{"formula": "tetragonal MgZn3Se4", "sg": "I-42m, #121", "xc": "GGA-PBE", "heat of formation [eV atom⁻¹]": -0.84}
{"formula": "rock salt silver chloride", "measured": "shear modulus 8.1 GPa (rocksalt), Young's modulus 20 GPa, C11 60.1 GPa (NaCl type, single crystal, 298 K), C12 36.2 GPa (NaCl type, single crystal, 298 K), C44 6.25 GPa (single crystal, 293 K, ultrasonic), Poisson's ratio 0.41 (cerargyrite)", "xc": "GGA-PBEsol", "G_Hill [GPa]": 7.78, "polycrystalline Young's modulus (Hill) [GPa]": 22.33, "elastic stiffness coefficient c11 [GPa]": 78.17, "elastic stiffness coefficient c12 [GPa]": 46.75, "elastic stiffness coefficient c44 [GPa]": 4.66, "Voigt-Reuss-Hill Poisson ratio ν_VRH": 0.435}
{"formula": "tetragonal LaRh2B2C", "sg": "I4/mmm, #139", "xc": "r²SCAN", "volume [Å³/atom]": 13.0}
{"formula": "rhombohedral diyttrium carbide (Y2C)", "sg": "R-3m, #166", "case": "-3% biaxial strain parallel to (0001)", "xc": "GGA-PBEsol", "(ρλ)_ab [10⁻¹⁶ Ω m²]": 13.63, "ρλ along the c-axis [10⁻¹⁶ Ω m²]": 29.85, "energy difference ΔE with respect to the unstrained lattice [meV atom⁻¹]": 24.50, "average of the two in-plane principal stresses (tension taken as positive) [GPa]": -6.142}
{"formula": "tetragonal Al2PAs", "sg": "P-4m2, #115", "xc": "PET-OMAD-S (machine-learned potential)", "volume [Å³/atom]": 21.6}
{"formula": "C54 titanium disilicide", "case": "+2% biaxial strain parallel to (001)", "measured": "unstrained TiSi2 (Fddd): volume 14.14 Å³/atom (diffraction)", "xc": "r²SCAN", "volume [Å³/atom]": 14.5}
{"formula": "marcasite iron disulfide", "measured": "FeS2 (pyrite, Pa-3): thermal conductivity 37.9 W/(m K) (273 K)", "xc": "GGA-PBEsol", "softest optical mode frequency at q = 0 (negative if unstable) [1/cm]": 209.0, "average κL at 300 K [W/mK]": 65.85, "isotopically pure lattice thermal conductivity κ_pure at 300 K, averaged over x, y and z [W/mK]": 71.58}
{"formula": "tetragonal ZrRuPtSi2", "sg": "I-4m2, #119", "xc": "SevenNet-0 (machine-learned potential)", "bulk modulus B0 [GPa]": 185}
{"formula": "bcc tantalum", "measured": "volume 18.01 Å³/atom (diffraction)", "xc": "GGA-PBEsol", "volume [Å³/atom]": 17.7}
{"formula": "tetragonal RuCuTi2", "sg": "P4/mmm, #123", "case": "at the lattice parameters of RuCuAl2", "xc": "r²SCAN", "softest optical mode frequency at q = 0 (negative if unstable) [1/cm]": 173.6, "basal-plane resistivity due to electron-phonon scattering at 300 K [μΩ·cm]": 48.89, "phonon-limited electrical resistivity ρc at 300 K [μΩ·cm]": 27.88, "electron-phonon coupling strength λ": 0.903, "electronic mean free path ℓ at 300 K [nm]": 3.429}
{"formula": "TiIn3N4", "sg": "Pm-3m", "xc": "GGA-PBEsol", "net magnetic moment μ [μ_B/atom]": 0.11}
{"formula": "tetragonal Ge3C", "sg": "P-4m2, #115", "xc": "GFN1-xTB (tight binding)", "softest optical mode frequency at q = 0 (negative if unstable) [1/cm]": 78.87}